Computed values

DFT (PBEsol) predicts that a (11-20)-oriented CoCuIrRh surface [P3m1] (d_slab = 5.3 Å) has an E_surf of 2.79 J m⁻².

r2SCAN meta-GGA predicts that TaIr [Pmma] has an a-axis lattice constant of 13.78 Å, a b-axis lattice constant of 2.862 Å and a lattice constant c of 4.824 Å. As measured, it has a = 13.661, b = 2.83, c = 4.803 Å (diffraction, on the paper's own axes).

DD-r2SCANH gives H substituting for O (site 1 of 3) in Sr2Zr3O8 [C2/m] (1 in 16) a theoretical max. energy gap near EF of 4.553 eV, a theoretical HOMO-LUMO energy gap ΔEHL of 1.950 eV, a total spin moment ms of the cell of 1 Bohr magnetons and a largest local magnetic moment (spin contribution) of 0.242 Bohr magnetons.

HSE06 hybrid DFT gives a (100)-oriented AlHfIr2Sr surface [I-4m2] (d_slab = 4.2 Å) a theoretical band-gap energy of 0.00 eV.